{"compound": "Y₂CuZnAs₂O₂", "space_group": "No. 115", "system": "biaxially strained by +1.6% in the (110) plane", "method": "r2SCAN", "lattice constant a [Å]": 3.875, "c-axis length [Å]": 9.146, "ρ [g/cm^3]": 5.910, "avg. NN distance r_NN [Å]": 2.373, "shortest bond length from As to its first coordination sphere [Å]": 2.511, "largest As–ligand distance in the first coordination shell [Å]": 2.511}
{"compound": "CsRbS", "space_group": "No. 166", "method": "r2SCAN", "lattice constant a [Å]": 5.624, "c-axis length [Å]": 27.82, "ρ [g/cm^3]": 3.275, "avg. NN distance r_NN [Å]": 3.378}
{"compound": "RhAu", "space_group": "Fddd", "method": "PBEsol", "lattice constant a [Å]": 5.545, "lattice parameter b [Å]": 5.558, "c-axis length [Å]": 7.924, "ρ [g/cm^3]": 16.31, "avg. NN distance r_NN [Å]": 2.773, "mean interatomic distance between rhodium and its 12 nearest neighbouring atoms [Å]": 2.784}
{"compound": "PdSiS3", "space_group": "C2/m", "system": "-1.5% uniaxial strain along [010]", "method": "r²SCAN+rVV10", "lattice constant a [Å]": 14.03, "lattice parameter b [Å]": 3.352, "c-axis length [Å]": 9.155, "ρ [g/cm^3]": 3.719, "avg. NN distance r_NN [Å]": 2.177, "shortest bond length from Si to its first coordination sphere [Å]": 2.136}
{"compound": "SiGe", "space_group": "No. 156", "system": "under an applied pressure of 4.5 GPa", "method": "HSE06", "lattice constant a [Å]": 3.857, "c-axis length [Å]": 15.82, "ρ [g/cm^3]": 4.103, "avg. NN distance r_NN [Å]": 2.364, "shortest bond length from Ge to its first coordination sphere [Å]": 2.363, "largest Ge–ligand distance in the first coordination shell [Å]": 2.379}
{"compound": "LaNiSb₂", "space_group": "No. 129", "system": "biaxially strained by +1% in the (110) plane", "method": "r2SCAN", "lattice constant a [Å]": 4.427, "c-axis length [Å]": 10.18, "ρ [g/cm^3]": 7.341, "avg. NN distance r_NN [Å]": 2.875, "shortest bond length from La to its first coordination sphere [Å]": 3.314, "largest La–ligand distance in the first coordination shell [Å]": 3.715}
{"compound": "NaAg₂InCl₆", "space_group": "No. 146", "method": "r2SCAN", "lattice constant a [Å]": 6.809, "c-axis length [Å]": 18.15, "ρ [g/cm^3]": 3.870, "avg. NN distance r_NN [Å]": 2.581, "shortest bond length from Cl to its first coordination sphere [Å]": 2.533, "largest Cl–ligand distance in the first coordination shell [Å]": 2.957}
{"compound": "B2 VRu", "system": "biaxially strained by -3% in the (111) plane", "experimental value": "unstrained VRu (Pm-3m): a = 2.99 Å (diffraction)", "method": "r2SCAN", "lattice constant a [Å]": 2.960, "ρ [g/cm^3]": 9.754, "avg. NN distance r_NN [Å]": 2.527, "shortest bond length from V to its first coordination sphere [Å]": 2.527, "largest V–ligand distance in the first coordination shell [Å]": 2.671, "ε_zz (z normal to the (111) plane) [%]": 3.280}
{"compound": "CsTlHgS₂", "space_group": "No. 13", "method": "r2SCAN", "lattice constant a [Å]": 7.557, "lattice parameter b [Å]": 5.837, "c-axis length [Å]": 8.170, "ρ [g/cm^3]": 5.554, "avg. NN distance r_NN [Å]": 2.688, "conventional unit cell angle β [°]": 92.91}
{"compound": "Cl₃F", "space_group": "No. 36", "method": "HSE06+D3", "lattice constant a [Å]": 7.125, "lattice parameter b [Å]": 8.473, "c-axis length [Å]": 7.585, "ρ [g/cm^3]": 1.818, "avg. NN distance r_NN [Å]": 1.808}
{"compound": "Cu₂ScAlSe₄", "space_group": "No. 121", "system": "biaxially strained by +1% in the (001) plane", "method": "r2SCAN", "lattice constant a [Å]": 5.818, "c-axis length [Å]": 10.86, "ρ [g/cm^3]": 4.654, "avg. NN distance r_NN [Å]": 2.434, "shortest bond length from Sc to its first coordination sphere [Å]": 2.594, "largest Sc–ligand distance in the first coordination shell [Å]": 2.594}
{"compound": "YScGe₂O₇", "space_group": "No. 5", "method": "r2SCAN", "lattice constant a [Å]": 6.824, "lattice parameter b [Å]": 8.824, "c-axis length [Å]": 4.885, "ρ [g/cm^3]": 4.507, "avg. NN distance r_NN [Å]": 1.822, "conventional unit cell angle β [°]": 101.5}
{"compound": "CuSiO3", "space_group": "Pmma", "system": "+3% uniaxial strain along [010]", "experimental value": "CuSiO3 (orthorhombic, CuGeO3 type, Pmma): a = 8.774, b = 2.833, c = 4.636 Å (powder, standard setting, X-ray diffraction, on the paper's own axes)", "method": "r²SCAN+D3(BJ)", "remark": "not the ground state; doubtful", "lattice constant a [Å]": 8.658, "c-axis length [Å]": 4.518}
{"compound": "Zn3SSe2", "space_group": "P3m1", "method": "r2SCAN", "lattice constant a [Å]": 3.941, "c-axis length [Å]": 9.654, "ρ [g/cm^3]": 4.938, "avg. NN distance r_NN [Å]": 2.390}
{"compound": "ZrSe₅", "space_group": "No. 63", "system": "uniaxially strained by -1.6% along [001]", "method": "r²SCAN+D3(BJ)", "lattice constant a [Å]": 3.717, "lattice parameter b [Å]": 13.81, "c-axis length [Å]": 12.15, "ρ [g/cm^3]": 5.179, "avg. NN distance r_NN [Å]": 2.544, "shortest bond length from Zr to its first coordination sphere [Å]": 2.730}
{"compound": "ZrNi₄Zn", "space_group": "No. 216", "experimental value": "a = 6.792 Å (powder, X-ray diffraction)", "method": "r2SCAN", "lattice constant a [Å]": 6.711, "ρ [g/cm^3]": 8.600, "avg. NN distance r_NN [Å]": 2.497}
{"compound": "MgSn₂As₂", "space_group": "No. 36", "method": "PBEsol", "lattice constant a [Å]": 4.385, "lattice parameter b [Å]": 16.23, "c-axis length [Å]": 6.789, "ρ [g/cm^3]": 5.657, "avg. NN distance r_NN [Å]": 2.767, "mean interatomic distance between arsenic and its 6 nearest neighbouring atoms [Å]": 2.885}
{"compound": "Bi₆WO₁₂", "space_group": "No. 148", "method": "r2SCAN", "lattice constant a [Å]": 10.45, "c-axis length [Å]": 9.353, "ρ [g/cm^3]": 9.185, "avg. NN distance r_NN [Å]": 2.074, "mean interatomic distance between bismuth and its 7 nearest neighbouring atoms [Å]": 2.519}
{"compound": "Pd6In3Hf2Ga", "space_group": "Cmmm", "method": "r2SCAN", "lattice constant a [Å]": 4.646, "lattice parameter b [Å]": 13.70, "c-axis length [Å]": 6.522, "ρ [g/cm^3]": 11.28, "avg. NN distance r_NN [Å]": 2.750}
{"compound": "cubic Laves phase NbCo₂", "system": "uniaxially strained by +1% along [111]", "experimental value": "unstrained NbCo2 (C15 Cu2Mg type, Fd-3m): a = 6.758 Å", "method": "r2SCAN", "lattice constant a [Å]": 6.685, "ρ [g/cm^3]": 9.373, "avg. NN distance r_NN [Å]": 2.493, "shortest bond length from Nb to its first coordination sphere [Å]": 2.762, "largest Nb–ligand distance in the first coordination shell [Å]": 2.907, "average lateral strain [%]": -0.258}
{"compound": "CuSc2O", "space_group": "R3m", "system": "+3% biaxial strain in the (0001) plane", "method": "r2SCAN", "lattice constant a [Å]": 3.262, "c-axis length [Å]": 19.63, "ρ [g/cm^3]": 4.667, "avg. NN distance r_NN [Å]": 2.386, "shortest bond length from Sc to its first coordination sphere [Å]": 2.249, "largest Sc–ligand distance in the first coordination shell [Å]": 2.337}
{"compound": "A15 V₃Ir", "space_group": "No. 223", "experimental value": "a = 4.79 Å (A15)", "method": "r2SCAN", "lattice constant a [Å]": 4.756, "ρ [g/cm^3]": 10.65, "avg. NN distance r_NN [Å]": 2.448, "shortest bond length from Ir to its first coordination sphere [Å]": 2.659, "largest Ir–ligand distance in the first coordination shell [Å]": 2.659}
{"compound": "K₂HfTeO₆", "space_group": "No. 225", "method": "r2SCAN", "lattice constant a [Å]": 8.008, "ρ [g/cm^3]": 6.212, "avg. NN distance r_NN [Å]": 2.123}
{"compound": "CaCdAl₈O₁₄", "space_group": "No. 5", "method": "r2SCAN", "lattice constant a [Å]": 12.73, "lattice parameter b [Å]": 8.875, "c-axis length [Å]": 5.425, "ρ [g/cm^3]": 3.336, "avg. NN distance r_NN [Å]": 1.793, "conventional unit cell angle β [°]": 105.8}